Task: estimate the r2SCAN, of the electrons alone, at long wavelengths result for Te2SeO7 (space group #62).
Answer: double refraction 0.113 and refractive index (RI) 1.969

Q: What does r2SCAN, of the electrons alone, at long wavelengths give for SiO2 (space group #12)?
A: The double refraction is 0.016 and the refractive index (RI) is 1.547.
Measurements on SiO2 (amorphous, fused quartz) find a refractive index of 1.47 (approximate). Measurements on SiO2 (quartz, P3121) find a size of the birefringence of 0.009 (approximate value).

Task: estimate the r2SCAN, of the electrons alone, at long wavelengths result for Cs2PtTe2 (space group Immm).
Answer: double refraction 0.940 and refractive index (RI) 2.492

Task: estimate the r2SCAN, of the electrons alone, at long wavelengths result for CdBeSi2As4 (space group #7).
Answer: double refraction 0.087 and refractive index (RI) 3.228

Q: What does r2SCAN, of the electrons alone, at long wavelengths give for Hg2As3Br (space group C2/c)?
A: The double refraction is 0.374 and the refractive index (RI) is 3.423.

Q: What does r2SCAN, of the electrons alone give for hexagonal LaBr3 (space group P63/m)?
A: The double refraction is 0.091 and the refractive index (RI) is 2.049.
Experimentally, LaBr3 (P63/m) has a refractive index of 2.05 (Ce-doped).

Q: What does r2SCAN, of the electrons alone, at long wavelengths give for the potassium indium telluride KInTe2 (space group #140)?
A: The double refraction is 0.459 and the refractive index (RI) is 2.621.

Q: What does HSE06, of the electrons alone, at long wavelengths give for BaN6 (space group #12)?
A: The double refraction is 0.473 and the refractive index (RI) is 1.619.

Q: What does HSE06, of the electrons alone, at long wavelengths give for Li2LaO3H (space group #11)?
A: The double refraction is 0.178 and the refractive index (RI) is 1.725.

Task: estimate the HSE06, of the electrons alone, at long wavelengths result for the sodium lutetium titanium oxide Na3LuTiO5 (space group #12).
Answer: double refraction 0.230 and refractive index (RI) 1.865

Q: What does r2SCAN, of the electrons alone give for the potassium lithium selenide KLiSe (space group #129)?
A: The double refraction is 0.040 and the refractive index (RI) is 1.929.

Q: What does r2SCAN, of the electrons alone, at long wavelengths give for LaSeCl (space group Pnma)?
A: The double refraction is 0.079 and the refractive index (RI) is 2.518.

Task: estimate the r2SCAN, of the electrons alone result for PdGe2Se2S2 (space group P2/m).
Answer: double refraction 0.686 and refractive index (RI) 2.837

Task: estimate the r2SCAN, of the electrons alone, at long wavelengths result for the sodium gold arsenide Na2AuAs (space group #63).
Answer: double refraction 2.109 and refractive index (RI) 3.633

Task: estimate the HSE06, of the electrons alone, at long wavelengths result for CsNbMoO6 (space group Ima2).
Answer: double refraction 0.188 and refractive index (RI) 2.034

Task: estimate the r2SCAN, of the electrons alone, at long wavelengths result for the sodium fluoride NaF (space group #84).
Answer: double refraction 0.006 and refractive index (RI) 1.311
Experimentally, NaF (Fm-3m) has a refractive index of 1.326 (single crystal, at 589 nm, 298 K).

Q: What does r2SCAN, of the electrons alone give for AuVO3 (space group C2/m)?
A: The double refraction is 0.350 and the refractive index (RI) is 2.549.

Task: estimate the r2SCAN, of the electrons alone result for CdSO4 (space group Cmcm).
Answer: double refraction 0.015 and refractive index (RI) 1.677

Task: estimate the r2SCAN, of the electrons alone result for BiSeBr (space group #62).
Answer: double refraction 0.522 and refractive index (RI) 2.823

Task: estimate the r2SCAN, of the electrons alone, at long wavelengths result for chalcopyrite ZnGeAs2.
Answer: double refraction 0.073 and refractive index (RI) 3.650
When it is measured, the refractive index is 3.5 (experimental value quoted from a compilation).

Task: estimate the HSE06, of the electrons alone, at long wavelengths result for Zn2Te3O8 (space group #15).
Answer: double refraction 0.235 and refractive index (RI) 1.925

Task: estimate the r2SCAN, of the electrons alone, at long wavelengths result for Cs2Pd3Se4 (space group Fmmm).
Answer: double refraction 0.508 and refractive index (RI) 2.612

Task: estimate the r2SCAN, of the electrons alone result for Na2PdS2 (space group Cmc21).
Answer: double refraction 0.909

Q: What does HSE06, of the electrons alone, at long wavelengths give for the beryllium titanium oxide BeTiO3 (space group #167)?
A: The double refraction is 0.111 and the refractive index (RI) is 2.247.